Crystal; Space group; Functional; Remark; Enthalpy of formation [eV atom⁻¹]; observed
Pt2NiAg2Cu7; Pmm2; DFT (LDA); -; -0.01; -
Ca-Cd compound CaCd2; No. 139; DFT-PBEsol; -; -0.27; -
Tl2Mn2O3 (thallium manganese oxide); No. 96; PBE+U; -; -1.35; -
SnCd2Te3 (tin cadmium telluride); No. 139; PET-MAD-S 1.6 (machine-learned potential); -; -0.37; -
PbK2GeO4; No. 5; DFT-PBEsol; -; -1.62; -
Co3PtTe4 (cobalt platinum telluride); No. 10; MACE-MPA-0 (machine-learned potential); -; -0.09; -
Ni2BaAsSb; No. 107; MACE-MPA-0 (machine-learned potential); -; -0.57; -
CaFe2HfO6 (calcium iron hafnium oxide); No. 155; DFT-PBE; doubtful: it includes the strain energy of another functional's geometry; -2.14; -
CuGa5Se8 (copper gallium selenide); No. 111; DFT-PBEsol; -; -0.54; -
HgGeF6; No. 123; PBE+D3; doubtful: it includes the strain energy of another functional's geometry; -1.78; -
baddeleyite-type TiO2; P21/c; DFT-PBE; -; -3.00; TiO2 (phase not stated): formation enthalpy -944.7 kJ/mol (298 K)
GeBiSbTe4; No. 119; PW91; -; -0.02; -
Co-Ni-Sn compound CoNiSn; No. 156; SevenNet-0 (machine-learned potential); -; -0.06; -
InPS4; No. 82; PET-OMAD-S+D3(BJ) (machine-learned potential); -; -0.48; -
Ni-Pd-Sn compound Ni2PdSn; No. 225; DFT-PBE; -; -0.21; -
rhodium(IV) oxide; No. 136; DFT-PBE; -; -0.84; formation enthalpy -245 kJ/mol (extrapolated from measurements at 850 to 1,050 K, at 298 K, from a solid-state electrochemical cell's emf)
lutetium orthoniobate; No. 115; DFT-PBEsol; -; -3.03; -
AlScSi2O7; No. 5; MACE-MPA-0 (machine-learned potential); -; -3.16; -
Al2Ga2N3Sb; No. 6; DFT (LDA); -; -0.51; -
W3HfSi5 (tungsten hafnium silicide); No. 8; optB88-vdW; -; -0.09; -
Zr2CSe MAX phase; -; SevenNet-0 (machine-learned potential); -; -1.21; -
alpha-quartz germanium(IV) oxide; No. 154; DFT-PBE; -; -1.59; formation enthalpy -552.3 kJ/mol (hexagonal, 298 K)
B4Ge; No. 166; DFT-r2SCAN; doubtful: it includes the strain energy of another functional's geometry; 0.34; -
Au-Ag-In-Sn compound Au2AgInSn; No. 187; SCAN; doubtful: it includes the strain energy of another functional's geometry; -0.20; -